Simulation summary

MgO2 (R-3m), (11-20) surface, 4.8 Å film; r2SCAN meta-GGA; calculated smallest direct gap 2.576 eV [observed: MgO2 (Pa-3): optical gap = 4.41 eV (nanostructure, UV-Vis absorption)]
wurtzite BP, (112̄0) face, 4.7 Å slab; DFT-LDA; surface energy 2.12 J/m2
rutile GeO₂ (P4₂/mnm, tetragonal); HSE06 hybrid DFT; calculated widest gap near the Fermi level 3.548 eV; calculated gap between filled and empty levels 3.548 eV [observed: band gap = 4.68 eV (rutile)]
PbSbAsO6 (P312); LAK; volume 14.0 Å³/atom
indium telluride (InTe) (R3m, rhombohedral), +1.2% biaxial strain in the (0001) plane; PBE+D3(BJ); lattice constant a 4.360 Å; lattice constant c 25.70 Å
CuPt-ordered GaAlAs₂ (R3m, rhombohedral); HSE06@PBE; calculated band gap 1.65 eV
Ta2Si (I4/mcm), (101) surface, 3.9 Å film; DFT (PBE); mean distance to the nearest neighbour 2.595 Å; distance between the film's outermost nuclei 2.415 Å; shortest distance between two atoms 2.521 Å
niobium arsenide (NbAs) (I4₁md, tetragonal); SCAN (remark: doubtful: the step to a band edge, which was taken from another method's bands, may not hold here); calculated gap between filled and empty levels 0.038 eV
GeSiCSn (P3m1, trigonal), (112̄0) face, 5.6 Å slab; DFT (PBEsol); density of states within about 0.2 eV of the Fermi level 0.331 states/eV per atom
lutetium rhodium boride (LuRh₃B₂) (P6/mmm, hexagonal); r2SCAN meta-GGA; lattice constant a 5.338 Å; lattice constant c 3.128 Å; density 10.87 g/cm³; mean distance to the nearest neighbour 2.343 Å; mean distance from Lu to its 20 nearest neighbours 3.093 Å
vanadium molybdenum cobalt silicide (VMoCo₂Si₂) (Pmn2₁, orthorhombic); MACE-MPA-0 (machine-learned potential); volume 12.2 Å³/atom
InSbSeTe₂ (R3m, rhombohedral), two-dimensional crystal, layer number N = 1; PBE+D3(BJ) (remark: doubtful); ionization potential 4.61 eV
InGaN2 (P3m1), neutral N vacancy (next to 1 Ga and 3 In), 36-atom cell, from the pure elements; DFT (PBE); formation energy 1.26 eV
RbBH₄, (001) surface slab, ~10 Å thick, indexed on the ordered crystal's axes; optB88-vdW; ionization potential 6.65 eV
orthorhombic SiP (Cmc2₁, orthorhombic), two-dimensional crystal, layer number N = 1; optB88-vdW; electron affinity 4.06 eV
strontium manganese arsenide (SrMn₂As₂) (P3̄m1, trigonal), (112̄0) face, 4.0 Å slab; r2SCAN meta-GGA (remark: not the ground state); calculated band gap 0.00 eV
Cs₁₂O₂Br₅Cl₃ (R32, rhombohedral); SevenNet-0 (machine-learned potential); transverse speed of sound in a polycrystal 1.139 km/s; elastic Debye temperature 107.3 K
Ti-Cu compound Ti₂Cu (I4/mmm, tetragonal), gold substituting for copper, Au doping level: 20%; r2SCAN meta-GGA; lattice constant a 2.941 Å; lattice constant c 10.85 Å; mean distance from the doped site to its 12 nearest neighbours 2.825 Å; change in volume per atom 2.561 %
Cu-Bi compound CuBi₂ (I4/mcm, tetragonal), (101) face, 11.0 Å slab; DFT (PBE) (remark: doubtful); density of states within about 0.2 eV of the Fermi level 0.457 states/eV per atom
α-AgF₂ (Pbca, orthorhombic), two-dimensional crystal, layer number N = 1; DFT-LDA; work function 7.43 eV
Sb₂SSeTe (P2₁/m, monoclinic); PBEsol+D3(BJ); calculated band gap 0.00 eV
MnP-type NiSi (Pnma), (001) surface, 11.2 Å film; DFT (PBE); mean distance to the nearest neighbour 2.285 Å; distance between the film's outermost nuclei 9.897 Å; shortest distance between two atoms 2.260 Å
hafnium zirconium titanium oxide (HfZrTi₆O₁₆) (Pmmm, orthorhombic); TPSS (remark: doubtful: the cell and its end members may not have kept one structure); energy of mixing from HfTi3O8 and ZrTi3O8 in the Immm structure 0.130 meV/atom
Ru-Ni compound RuNi (R3̄m, rhombohedral), palladium substituting for nickel, substitution level 1/16; DFT (PBE); substitution energy 0.19 eV
HgTe (F-43m), (110) surface, 9.2 Å film; DFT (PBEsol); mean distance to the nearest neighbour 2.764 Å; distance between the film's outermost nuclei 7.410 Å; shortest distance between two atoms 2.756 Å
NbWS₂Se₂ (P6̄m2, hexagonal); vdW-DF-cx; density of states within about 0.4 eV of the Fermi level 0.401 states/eV per atom
Cd2MgHgS2Te2 (Cm); PET-OMat-S+D3(BJ) (machine-learned potential); formation energy -0.54 eV/atom
rock-salt NbC (Fm-3m), (110) surface, 14.3 Å film; DFT-LDA (remark: doubtful: it includes the strain energy of another functional's geometry); surface energy 3.41 J/m2 [observed: NbC (Fm-3m): mean surface energy = 2.35 J/m²]
CsCl-type VMn, (110) face, 8.0 Å slab; PET-OMAD-S (machine-learned potential); surface energy 3.12 J/m2
NbWSe₃Te (P3m1, trigonal), indium substituting for niobium, substitution level 1/4; PBE+D3(BJ); lattice constant a 3.356 Å; lattice constant c 13.41 Å; mean distance from the doped site to its 6 nearest neighbours 2.908 Å; change in volume per atom 1.058 %
iron antimonide (FeSb₂) (Pnnm, orthorhombic), (001) face, 7.8 Å slab; DFT (PBEsol) (remark: doubtful); surface energy 1.30 J/m2
In₃AsSb₂ (P3m1, trigonal), neutral antimony-on-indium antisite (next to 4 Sb), supercell of 24 atoms; DFT (PBEsol); density of states within about 0.4 eV of the Fermi level 0.161 states/eV per atom